Calculated properties

Within optB88-vdW, a sulfur dopant on a selenium site (site 2 of 2) in NaCrSe2 in R3m (substitution level 1/14) is found to have a total magnetic moment per cell of 21 Bohr magnetons and a largest on-site spin moment of 3.193 Bohr magnetons.
A (010)-oriented film of Sr2Zn3O5 (film thickness ~8 Å, plane indexed on the ordered lattice, Hg replacing the outermost Zn atoms) was studied in sX-LDA, where its calculated E_gap equals 1.87 eV.
Within r²SCAN+D4, a neutral gallium vacancy (next to 4 As) in ordered GaAs0.75Sb0.25 in Pmm2 (32 atoms per supercell) (remark: doubtful: the moment doesn't fit the electron count, so bands are partly filled on this k-mesh) is found to have a total magnetic moment per cell of 1.652 Bohr magnetons and a largest on-site spin moment of 0.238 Bohr magnetons.
Within MACE-MPA-0 (machine-learned potential), Ba5SeS3Te in Imm2 is found to have a formation energy from the elements of -1.99 eV per atom.
Pd2Au2Ag3 in C2/m was studied in r2SCAN, where its cell volume per atom equals 16.6 Å3/atom.
Within HSE06, a tantalum dopant on a titanium site (site 5 of 5) in Ti7VSi8 in Pmmm (substitution level 1/14) is found to have an energy of substitution of 0.63 eV.
Within r2SCAN, the (110) surface of SrCa2Ga in P4/mmm (5.3 Å film) is found to have a calculated E_gap of 0.00 eV.
Within DSH+SOC, RuSi4P4 in P1 is found to have a calculated largest Eg near the Fermi energy of 2.113 eV and a calculated electronic gap between occupied and empty levels of 2.113 eV. As measured, it has an optical gap of 1.9 eV (at an unstated temperature, by diffuse reflectance).
A neutral As-on-Ga antisite (site 3 of 4) in Ga4Al3P4As3 in R3m (42-atom cell) was studied in PBEsol (remark: doubtful: it relaxed to a cell whose proportions differ from the given one's by over 8%), where its calculated largest Eg near the Fermi energy equals 0.338 eV and its calculated electronic gap between occupied and empty levels equals 0.338 eV.
U4B3C5 in Pmm2 was studied in MS-B86bl (remark: doubtful: it includes the strain energy of another functional's geometry), where its formation energy from the elements equals -0.30 eV per atom.
Within DD-r²SCANH+SOC, Cu2HfSSe2 in P-1 is found to have a calculated largest Eg near the Fermi energy of 1.316 eV and a calculated electronic gap between occupied and empty levels of 1.316 eV.
Within PBEsol, a neutral In vacancy (site 3 of 4) in In3As2Sb in Pmm2 (24-atom cell, from the pure elements) is found to have a defect formation enthalpy ΔHf of 2.36 eV.
Within OFR2, a ruthenium dopant on a nickel site (site 1 of 3) in Pt5Ni3Si8 in Pm (substitution level 1/6) (remark: doubtful: it includes the strain energy of another functional's geometry) is found to have an energy of substitution of -0.47 eV.
A thallium dopant on an indium site in Mg9InSn2 in P4/mmm (substitution level 1/4) was studied in r²SCAN+SOC (remark: doubtful: it includes the strain energy of another functional's geometry), where its energy of substitution equals 0.16 eV.
Within BLYP, the (11-20) surface of Pt2Zn4AlSi in P-6m2 (6.3 Å film) (remark: doubtful: it includes the strain energy of another functional's geometry) is found to have a surface energy of 0.76 J/m².
A chromium dopant on a vanadium site in VAgGa in P4/nmm (substitution level 1/8) was studied in PBEsol, where its energy of substitution equals 0.22 eV.
Ba6Pd2Zn(11-20) in P-31m (7.9 Å thick film) was studied in MACE-MPA-0 (machine-learned potential), where its surface energy equals 0.30 J/m².
GeSe in R-3m was studied in r²SCAN+rVV10, where its cell volume per atom equals 23.7 Å3/atom. In the lab, GeSe (Pnma) shows a volume of 22.91 Å³/atom (diffraction).
Within PET-OMat-S (machine-learned potential), Hf2Ni2GaBi in I-42d is found to have a modulus of rigidity (Hill average) of 71.19 GPa, a Hill Young's modulus EH of 179.1 GPa, a stiffness matrix element C11 of 232.3 GPa, a stiffness matrix element C12 of 72.13 GPa, a stiffness matrix element C13 of 69.04 GPa and a stiffness matrix element C33 of 225.7 GPa.
Within SOGGA11-X, Bi substituting for Zn (site 2 of 3) in Zn3Mo2O9 in P21/m (1 in 6) is found to have a calculated largest Eg near the Fermi energy of 3.115 eV, a calculated electronic gap between occupied and empty levels of 2.649 eV and a total magnetic moment per cell of 1 Bohr magnetons.
A neutral Au interstitial in Au5Cu3Sn8 in P3m1 (48-atom cell, from the pure elements) was studied in PBEsol, where its defect formation enthalpy ΔHf equals 0.27 eV.
Within r2SCAN, the (100) surface of CrRu2 in Pnma (7.7 Å film) is found to have a density of states N(E) averaged over approximately EF ± 0.2 eV of 1.078 states/eV per atom.
V18Cu2NiP3 in P3 was studied in vdW-DF2 (remark: doubtful: it includes the strain energy of another functional's geometry), where its mixing enthalpy with respect to P3 V6NiP and P3 V6CuP equals 0.509 meV per atom.
Co2Ni2InSb(11-20) in P-6m2 (6.4 Å thick film) was studied in HSE06 (remark: not the ground state), where its calculated E_gap equals 0.00 eV.